Computed values

double perovskite Ba<sub>2</sub>YNbO<sub>6</sub> by HSE06@PBE -> calculated E<sub>g</sub> (direct) 4.818 eV; vs lab value: band gap 3.8 eV (powder, diffuse reflectance)